DFT results

Ti2GaSi, (010) film, about 10 Å thick (on the ordered crystal's own axes), with Cd for the outermost Ga by PBE => electronic density of states near the Fermi level (within about 0.2 eV) 0.885 states/eV per atom, DOS spin polarization near EF -7.17 %, maximum atom-resolved spin moment 0.671 Bohr magnetons
SrPd2Ge2 in I4/mmm, (100) surface, 8.7 Å film by optB88-vdW (remark: doubtful: it includes the strain energy of another functional's geometry) => specific surface energy 0.99 J m⁻²
monoclinic VCo4Ni3Si4 in #6, Cu on the Co site (Cu_Co) (site 4 of 4), dopant: Cu, 25% by PBEsol => lattice constant a 4.935 Å, b 3.674 Å, unit-cell parameter c 7.240 Å, mean dopant–neighbour distance over the 13 closest atoms 2.571 Å, volumetric strain based on volume per atom 2.078 %
ferroelectric lithium tantalate in #161 by PBE => average volume per atom 10.8 Å^3/atom; vs expt.: volume = 10.56 Å³/atom (diffraction)
ordered GaTe0.5Se0.5, two-dimensional structure by PBE+D3(BJ) (remark: doubtful: it includes the strain energy of another functional's geometry) => mixing energy relative to isostructural GaSe and GaTe sheets 7.862 meV per atom
cubic CoCu3 in #225 by PBE => electronic density of states near the Fermi level (within about 0.2 eV) 1.415 states/eV per atom, Fermi-surface average of vF 1.900 10⁵ m/s, DOS spin polarization near EF -75.43 %, maximum atom-resolved spin moment 1.537 Bohr magnetons
cubic ordered In0.75Ga0.25Sb in #215 by WC => B0 45 GPa
trigonal CdBeSeTe in #156, Sb on the Te site (Sb_Te), 1 out of 9 by PBE0 => calculated widest band gap in the vicinity of the Fermi level 1.492 eV, calculated energy separation between the highest filled and lowest empty states 0.856 eV, maximum atom-resolved spin moment 0.163 Bohr magnetons